DFT results

orthorhombic RhCoW (Imm2, #44) / GGA-PBEsol / average volume per atom: 13.1 Å3/atom
tetragonal NiPdPtFe (I-4m2, #119) / EAM (force field) / lowest zone-center optical phonon frequency (negative if imaginary): 111.4 cm⁻¹
orthorhombic Lu2Te3 (Fddd, #70), (1 0 0) facet, 8.4 Å thick layer / HSE / ionisation energy: 5.46 eV
Y3ScO (R-3m), N substituting for O, 1 in 7 / GGA-PBEsol / DOS near EF (about ±0.4 eV): 1.149 states/eV per atom
orthorhombic NiPt4V3 (Pmmm, #47), neutral vanadium-on-Ni antisite, pure-element reservoirs, 32-atom supercell / GGA-PBEsol / formation energy E_f: -0.78 eV
hexagonal AuTi4AsN2 (P-6m2, #187) / rev-vdW-DF2 / DOS near EF (about ±0.2 eV): 0.472 states/eV per atom
trigonal GaMnMoC (P-3m1, #164), Sn dopant on a Ga site (SnGa), substitution level 1/8 / v2-sregTM / DOS near EF (about ±0.4 eV): 0.454 states/eV per atom / spin polarization near the Fermi level: -31.27 % / net magnetic moment of the simulation cell (spin only): 17.34 Bohr magnetons / maximum site-projected spin moment: 2.319 Bohr magnetons
zinc-blende InAs (F-43m), C substituting for As, 1 in 16 / r2SCAN+rVV10 (remark: doubtful) / ΔE_sub: 3.21 eV
tetragonal Al2Ga2Eu (I4/mmm, #139) / GGA-PBEsol / lattice constant a: 4.221 angstrom / length of lattice vector c: 10.90 angstrom [experiment: a = 4.33, c = 10.925 Å (tetragonal ordered BaAl4-type, Al on 4d and Ga on 4e, 90 K, single crystal X-ray diffraction)]
tetragonal Ni2PdCo (I-4m2, #119), neutral interstitial O atom (O_i), 32-atom host supercell / r²SCAN / maximum host-atom displacement Δr_max: 0.415 angstrom
trigonal Cd2SSe (P3m1, #156), (11-20) facet, 6.3 Å thick layer / DFT-LDA / electron affinity: 4.30 eV
La2PdAl2 (C2/m), (001) surface, 9.2 Å film / r²SCAN / avg. NN distance rNN: 2.762 angstrom / height difference between the highest and lowest nuclei in the film: 7.709 angstrom / shortest interatomic distance d_min: 2.547 angstrom
sillimanite (Al2SiO5) (Pnma), Bi substituting for Al (4-fold site), 1 in 16 / HSE / lattice constant a: 7.652 angstrom / b-axis length: 5.777 angstrom / length of lattice vector c: 7.647 angstrom / average distance from the dopant site to its 4 nearest neighbors: 2.169 angstrom / change in average atomic volume: 1.700 %
monoclinic Sc7Y3 (C2/m, #12), (0 1 0) facet, 9.4 Å thick layer / r2SCAN+rVV10 / work function: 2.88 eV
monoclinic Pb2RuKO6 (P21/c, #14) / GGA-PBEsol / lowest zone-center optical phonon frequency (negative if imaginary): -46.84 cm⁻¹
tetragonal Pt8Ti (I4/mmm, #139), Au dopant on a Pt site (AuPt) (next to 11 Pt and 1 Ti), doped with 6.25% gold / r²SCAN / lattice constant a: 8.386 angstrom / length of lattice vector c: 3.911 angstrom / average distance from the dopant site to its 12 nearest neighbors: 2.820 angstrom / change in average atomic volume: 0.816 %